Calculated properties

Task: estimate the DFT-PBE result for tetragonal RuCaO$_{3}$ in I4/mcm (remark: doubtful).
Answer: largest spin moment on one atom 1.309 μB

Q: What does DFT-PBEsol give for HfZrTi2Se8 in Pmm2 (-2% biaxial strain in the (001) plane) (remark: doubtful: the average over energy may be far from the value at the Fermi level itself, and can even change the other way)?
A: The density of states within about 0.4 eV of the Fermi level is 0.355 states/eV per atom.

Task: estimate the MACE-MPA-0 (machine-learned potential) result for trigonal ScLu$_{2}$LaO$_{6}$ in P3m1 (remark: without LO-TO splitting).
Answer: highest zone-center phonon frequency 585 cm⁻¹

Task: estimate the revPBE result for hexagonal SnAlAu$_{2}$ in P$\bar{6}$m2 (-1.5% uniaxial strain along [0001]).
Answer: density of states within about 0.2 eV of the Fermi level 0.297 states/eV per atom, mean Fermi velocity 10.56 10⁵ m/s, energy relative to the unstrained cell 0.977 meV/atom and uniaxial stress, positive in tension -1.291 GPa

Task: estimate the rev-vdW-DF2 result for orthorhombic ordered Sn$_{0.5}$Ge$_{0.5}$O$_{2}$ in Pnc2 (-1.5% biaxial strain in the (001) plane).
Answer: mean electron effective mass 0.19 electron masses

Task: estimate the PET-OMat-S (machine-learned potential) result for tetragonal PdAuMg$_{6}$ in P4/mmm.
Answer: volume 19.0 Å³ per atom

Q: What does HSE06@PBE give for tetragonal PbZrSr$_{2}$O$_{6}$ in P4/mmm?
A: The calculated smallest direct gap is 4.081 eV.

Q: What does GFN1-xTB (tight binding) give for trigonal ordered MoS$_{1.5}$Se$_{0.5}$ in P3m1 (+1% uniaxial strain along [11-20]) (remark: doubtful: it relaxed to a cell whose proportions differ from the given one's by over 8%)?
A: The energy relative to the unstrained cell is 0.758 meV/atom and the uniaxial stress, positive in tension is 1.284 GPa.

Measurements on CdS (F-43m) find a volume of 24.81 Å³/atom (diffraction).
Task: estimate the DFT-PBE result for cubic CdS in F$\bar{4}$3m.
Answer: volume 25.9 Å³ per atom

Q: What does DFT-r2SCAN give for monoclinic FeRbTe$_{2}$ in C2/c (-0.75% biaxial strain in the (100) plane)?
A: The largest spin moment on one atom is 3.306 μB.

Q: What does DFT-PBEsol give for rhombohedral NbTaLi$_{2}$O$_{6}$ in R3 (+2.25% biaxial strain in the (10-10) plane) (remark: doubtful)?
A: The hole mass (harmonic mean over directions) is 1.769 m_e.

Task: estimate the MACE-MPA-0 (machine-learned potential) result for Zn2AsBr in R3m.
Answer: volume 28.0 Å³ per atom

Q: What does vdW-DF-C09 give for ZnGeO3 in R3m (on the lattice of ZnSiO3)?
A: The calculated band gap is 0.00 eV.

Q: What does DFT-PBE give for a two-dimensional crystal of TlI (+4.5% biaxial strain in its plane)?
A: The energy relative to the unstrained cell is 17.35 meV/atom and the mean in-plane stress, positive in tension is 0.835 N/m.

Experiment gives unstrained WS2 (3R, R3m) an optical gap of 2.07 eV.
Task: estimate the PBE0@PBE result for 3R-WS$_{2}$ in R3m (-3% biaxial strain in the (0001) plane).
Answer: calculated band gap 2.11 eV

Q: What does DFT (LDA) give for Mg3S2Se in P3m1 (remark: without LO-TO splitting)?
A: The highest zone-center phonon frequency is 379 cm⁻¹.

Task: estimate the DFT-PBEsol result for a two-dimensional crystal of NbSSe (+1% biaxial strain in its plane).
Answer: mean distance to the nearest neighbour 2.506 Å, height between the outermost atoms 3.199 Å, shortest distance from Nb to its first shell of neighbours 2.458 Å and longest distance from Nb to its first shell of neighbours 2.603 Å

Q: What does optB88-vdW give for orthorhombic Sn$_{2}$NiCu$_{2}$Ag$_{3}$ in Amm2 (-2.25% biaxial strain in the (010) plane)?
A: The density of states within about 0.2 eV of the Fermi level is 0.418 states/eV per atom, the energy relative to the unstrained cell is 5.660 meV/atom and the mean in-plane stress, positive in tension is -2.273 GPa.

Task: estimate the DFT-PBEsol result for hexagonal Ti$_{3}$Mg$_{2}$O$_{8}$ in P6$_{3}$mc (-0.75% uniaxial strain along [0001]).
Answer: lattice constant a 5.911 Å, lattice constant c 9.285 Å, density 3.785 g/cm³, mean distance to the nearest neighbour 1.945 Å, shortest distance from Mg to its first shell of neighbours 1.956 Å and longest distance from Mg to its first shell of neighbours 2.101 Å

Task: estimate the LAK result for ScZrRu3Ni3 in P-4m2.
Answer: density of states within about 0.2 eV of the Fermi level 0.882 states/eV per atom

Task: estimate the DFT-PBE result for tetragonal ordered AlAs$_{0.5}$Sb$_{0.5}$ in P$\bar{4}$m2 (-2% biaxial strain in the (001) plane).
Answer: strain normal to the (001) plane 1.852 %

Q: What does r2SCAN+rVV10 give for monoclinic YMg$_{2}$PO$_{6}$ in Cc (on the lattice of Mg2YVO6)?
A: The mean electron effective mass is 0.45 electron masses.

Task: estimate the DFT-PBE result for rhombohedral GaSc$_{2}$Y$_{2}$N$_{5}$ in R3m.
Answer: calculated smallest direct gap 1.172 eV

Task: estimate the PW91 result for orthorhombic CoMoTi in Ima2.
Answer: density of states within about 0.2 eV of the Fermi level 1.036 states/eV per atom

Q: What does vdW-DF2 give for tetragonal BiCuO$_{2}$ in P4mm?
A: The density of states at the Fermi level is 0.180 states/eV per atom and the mean Fermi velocity is 5.233 10⁵ m/s.

Q: What does rev-vdW-DF2 give for trigonal Ge$_{2}$InBiTe$_{5}$ in P3m1?
A: The density is 6.731 g/cm³, the mean distance to the nearest neighbour is 2.950 Å, the lattice constant a is 4.268 Å, the lattice constant c is 17.31 Å and the mean distance from the Bi site to its 6 nearest neighbours is 3.161 Å.

Q: What does revPBE give for cubic PbHfSr$_{2}$O$_{6}$ in Fm$\bar{3}$m (remark: without LO-TO splitting)?
A: The highest zone-center phonon frequency is 759 cm⁻¹.

When BiTlS2 (R-3m) is measured, the volume is 26.59 Å³/atom (295 K, diffraction).
Q: What does MACE-MPA-0 (machine-learned potential) give for rhombohedral BiTlS$_{2}$ in R$\bar{3}$m?
A: The volume is 28.1 Å³ per atom.

Q: What does MACE-MPA-0 (machine-learned potential) give for Ta4InTe4Se4 in F-43m (remark: without LO-TO splitting)?
A: The highest zone-center phonon frequency is 204 cm⁻¹.

Task: estimate the PBE+D3(BJ) result for LiScS2 in P3m1 (+1% biaxial strain in the (0001) plane).
Answer: lattice constant a 3.966 Å, lattice constant c 18.08 Å, density 2.347 g/cm³, mean distance to the nearest neighbour 2.398 Å, shortest distance from S to its first shell of neighbours 2.307 Å and longest distance from S to its first shell of neighbours 2.794 Å

Task: estimate the MACE-MPA-0 (machine-learned potential) result for AlLuTa2O8 in P2.
Answer: volume 11.6 Å³ per atom

Task: estimate the PBE+D3(BJ) result for trigonal Ga$_{4}$PbTe$_{7}$ in P$\bar{3}$m1.
Answer: density of states within about 0.4 eV of the Fermi level 0.416 states/eV per atom